compound & symmetry & case & functional & computed direct band gap [eV] & lab value \\
\hline
cubic CsPbBr3 & Pm-3m & +3% uniaxial strain along [110] & GW (G0W0 from LDA) & 2.570 & - \\
AuSbS2 & P3m1, trigonal & - & MS2 & 0.618 & - \\
TiSiC2 & P6_3mc, hexagonal & ε_[0001] = -3%, uniaxial & GW (G0W0 from PBE) & 1.772 & - \\
cubic Cs3Sb & Fm-3m & +2.4% uniaxial strain along [110] & GW (G0W0 from PBEsol) & 1.926 & unstrained Cs3Sb (alloy, Fd-3m): band gap = 1.6 eV (300 K) \\